According to HSE06+D3(BJ), C6H6N2OS2 in P21 (at 1 GPa) has a mean atomic volume of 10.6 Å^3/atom. In experiments on C6H6N2OS2 (P21) at ambient pressure, the volume is 11.79 Å³/atom (203 K, diffraction).
At the LDA level, L12 Ag3In (uniaxial strain ∥ [111]: +1.2%) shows a mean atomic volume of 17.3 Å^3/atom. Experiment gives unstrained Ag3In (Pm-3m) a volume of 17.79 Å³/atom (diffraction).